Computed values

r²SCAN run on Ti5C3O2 (space group C2/m) finished: density = 5.13 g/cm³, energy above competing phases = 38 meV/atom, cohesive energy = 6.94 eV/atom, states at Fermi level = 0.37 per eV per atom
r²SCAN+rVV10 run on orthorhombic NbMoInB2 (space group Immm) finished: formation energy = -0.54 eV per atom
r²SCAN+rVV10 run on IrCu3H6 (space group Im-3m) finished: volume = 11.3 Å³ per atom
r²SCAN run on rhombohedral Al4Si4C7 (space group R-3m) finished: calculated band gap = 1.19 eV
r²SCAN+rVV10 run on orthorhombic Al4Ge3Sb4SiO24 (space group Pmm2) finished: electrons' distance to the next band at their edge = 1.63 eV, holes' least distance to the next band, among the states near their edge = 0.49 eV, hole mass in the lightest direction = 1.25 mₑ, hole mass in the heaviest direction = 1.91 mₑ, distance from the holes' edge to the other spin's = 0.00 eV, holes' distance to the next band at their edge = 0.79 eV
HSE06 run on orthorhombic K2Sn2O3 (space group Pnma) finished: calculated least direct gap = 3.42 eV, calculated band gap with spin-orbit coupling = 3.42 eV
HSEsol run on monoclinic NaBa4Lu3H6O6 (space group P21/c) finished: volume = 15.9 Å³ per atom
r²SCAN run on Fe3Rh2Ga (space group P-3m1), (01-12) surface finished: adsorption energy of O by r2SCAN = -1.16 eV
HSE06 run on BSCl (space group P321) finished: calculated least direct gap = 3.89 eV
r²SCAN+rVV10 run on tetragonal AgMg2AlTe4 (space group I-42m), neutral Te vacancy defect, μ_Te at the Te-rich limit finished: formation energy = 3.09 eV
r²SCAN run on La12AgTa3O28 (space group P2/m), (100) surface (remark: may be polar) finished: surface energy = 1.16 J/m²
HSE06 run on orthorhombic BiZn2O2(PO4) (space group Pnma) finished: calculated least direct gap = 4.68 eV
r²SCAN run on (0001)-oriented hexagonal Nb5N6 surface (space group P63/mcm) finished: surface energy = 2.26 J/m²
r²SCAN run on (11-23)-oriented hexagonal TaWSi4 surface (space group P6422) finished: surface energy = 2.17 J/m²
r²SCAN+U+rVV10 run on triclinic NaTl23Cu7MoBr48 (space group P-1) finished: volume = 29.6 Å³ per atom
r²SCAN+rVV10 run on In(SeO4)(OH) (space group P21/c), (001) surface (remark: about 1.3 eV more on a face of like energy) finished: semilocal ionisation energy = 8.59 eV, semilocal electron affinity = 5.24 eV
r²SCAN run on hexagonal Ti3SiC2 (space group P63/mmc) finished: bulk modulus = 193 GPa; vs experiment: bulk modulus 190 GPa
r²SCAN run on GdHf16V(CN2)9N18 (space group P3m1) finished: volume = 12.4 Å³ per atom
r²SCAN run on trigonal Ti2PtB3 (space group P-3m1) finished: shear modulus = 153 GPa, Young's modulus = 376 GPa
RPBE run on (132)-oriented tetragonal Ni8Cu6Sb5 surface (space group I-4), slab: large finished: adsorption energy of H by RPBE = -0.53 eV, adsorption energy of CH3 by RPBE = 0.93 eV, adsorption energy of H less that of CH3 by RPBE = -1.46 eV
r²SCAN run on L12 NbRu3 finished: volume = 14.5 Å³ per atom
r²SCAN run on Y3NiAl3TiO12 (space group Ia-3) finished: formation energy = -3.34 eV per atom
r²SCAN run on hexagonal NbMoNi6 (space group P-6m2) finished: calculated band gap = 0.00 eV
HSE06 run on orthorhombic Ga2AlN3 (space group Cmc21) finished: calculated least direct gap = 3.94 eV; vs experiment: Ga2AlN3 (alloy, P63mc): band gap 4.09 eV (film, photoluminescence peak)